HISS gives the (110) surface of V3PN (Cmcm) (11.7 Å film) a calculated VBM–CBM gap of 0.00 eV. Experimentally, bulk V3PN (filled Re3B type, Cmcm) has a band gap of 0 eV (a metal, no gap). HSE06 predicts that a (100)-oriented slab of intermetallic Pd$_{8}$Au$_{3}$ (approximately 8 Å thick, {510} in cubic notation, with nickel replacing the outermost palladium) has a calculated VBM–CBM gap of 0.00 eV. HSE06 predicts that a (11$\bar{2}$0) slab of Nb$_{4}$GeC$_{2}$Sb (P$\bar{6}$m2) (slab thickness = 8.2 Å) has a calculated VBM–CBM gap of 0.00 eV. HSE06 predicts that the (11-20) surface of Li2BaCaP2 (P-3m1) (11.0 Å film) has a calculated VBM–CBM gap of 1.75 eV. Hartree-Fock predicts that indium hafnium oxide (In$_{2}$Hf$_{2}$O$_{7}$) (C2/m) has a calculated VBM–CBM gap of 12.36 eV. HISS gives the (110) surface of Ti2MnIn (P4/mmm) (4.3 Å film) a calculated VBM–CBM gap of 0.00 eV. HSE06 predicts that sodium titanium oxide (Na$_{2}$TiO$_{3}$) (C2/c) has a calculated VBM–CBM gap of 5.46 eV. LDA gives Cs2AgAuCl6 (I4/mmm) a calculated VBM–CBM gap of 0.96 eV. HSE06@PBE predicts that zincblende CdS has a calculated VBM–CBM gap of 2.05 eV. Measurements on CdS (F-43m) find a band gap of 2.42 eV (sphalerite, 298 K). HSE06 gives Al$_{3}$In$_{2}$As$_{2}$Sb$_{3}$ (Cm) a calculated VBM–CBM gap of 1.31 eV. HSE06 predicts that a (100) slab of ordered Cd$_{0.8}$Hg$_{0.2}$O (C2/m) (slab thickness = 19.3 Å) (remark: doubtful) has a calculated VBM–CBM gap of 0.44 eV. HSE06@PBE predicts that Cd6S5Te (C2) has a calculated VBM–CBM gap of 1.65 eV. HSE06 gives the (110) surface of WMo2Cr (P4mm) (6.5 Å film) a calculated VBM–CBM gap of 0.00 eV. r2SCAN+D3(BJ)-ATM predicts that a (11$\bar{2}$0) slab of lanthanum ruthenium aluminum oxide (La$_{2}$RuAlO$_{6}$) (R$\bar{3}$) (slab thickness = 8.3 Å) has a calculated VBM–CBM gap of 0.50 eV. MS-B86bl gives AuSb2S2 (P21/m) a calculated VBM–CBM gap of 0.00 eV. HISS gives a (110) slab of intermetallic Ba$_{5}$AuAg$_{4}$ (P4/mmm) (slab thickness = 5.6 Å) a calculated VBM–CBM gap of 0.00 eV. HSE06+D3(BJ) gives a two-dimensional (2D) nanosheet of In$_{2}$Te$_{5}$(II) (C2/c) (3 ML) a calculated VBM–CBM gap of 1.36 eV. HSE06 predicts that barium hafnium zirconium oxide (Ba$_{6}$HfZr$_{3}$O$_{14}$) (Amm2) has a calculated VBM–CBM gap of 4.76 eV. HSE06 gives a (010) slab of intermetallic Y$_{3}$Au$_{2}$Zn$_{3}$ (Cmcm) (slab thickness = 10.3 Å) a calculated VBM–CBM gap of 0.00 eV. M06-HF predicts that MoOBr$_{4}$ (P1) has a calculated VBM–CBM gap of 6.37 eV. HSE12 predicts that a (010) slab of BaPt$_{2}$GeBi (P2$_{1}$/m) (slab thickness = 9.3 Å) has a calculated VBM–CBM gap of 0.00 eV. vdW-DF predicts that the (100) surface of IrPt (P4/nmm) (9.6 Å film) has a calculated VBM–CBM gap of 0.00 eV. HISS predicts that a two-dimensional (2D) nanosheet of GeC (P2/m) (2 ML) has a calculated VBM–CBM gap of 0.78 eV. HSE06 predicts that baryte (BaSO$_{4}$) has a calculated VBM–CBM gap of 8.06 eV. HSE06 predicts that a (100) slab of strontium iridium silicide (SrIr$_{2}$Si$_{2}$) (P4/nmm) (slab thickness = 4.1 Å) has a calculated VBM–CBM gap of 0.00 eV. HSE06 gives a (100) slab of hafnium cobalt silicide (HfCoSi) (P4/nmm) (slab thickness = 7.4 Å) a calculated VBM–CBM gap of 0.00 eV. HSE06 gives a (10$\bar{1}$0) slab of nickel rhodium fluoride (NiRhF$_{6}$) (R$\bar{3}$) (slab thickness = 5.7 Å) a calculated VBM–CBM gap of 2.23 eV. PBEsol+DMFT predicts that a (001) slab of hafnium tungsten titanium oxide (HfW$_{2}$TiO$_{8}$) (Immm) (slab thickness = 6.9 Å) has a calculated VBM–CBM gap of 0.00 eV. HSE06 predicts that a (100) slab of H$_{2}$V$_{2}$O$_{5}$ (C2/m) (slab thickness = 6.0 Å) has a calculated VBM–CBM gap of 2.31 eV. In experiments on H2V2O5 (C2/m), the optical gap is 1.2 eV (nanostructure, absorption onset from reflectance). HSE06 gives intermetallic Hf$_{6}$HgBi$_{2}$ (P$\bar{6}$2m) a calculated VBM–CBM gap of 0.00 eV. HSE06 predicts that intermetallic Sr$_{2}$In$_{3}$ (Fdd2) has a calculated VBM–CBM gap of 0.00 eV. HSE06 predicts that a (11$\bar{2}$0) slab of ordered ZrSb$_{0.5}$P$_{0.5}$ (P6$_{3}$/mmc) (slab thickness = 3.8 Å) has a calculated VBM–CBM gap of 0.00 eV.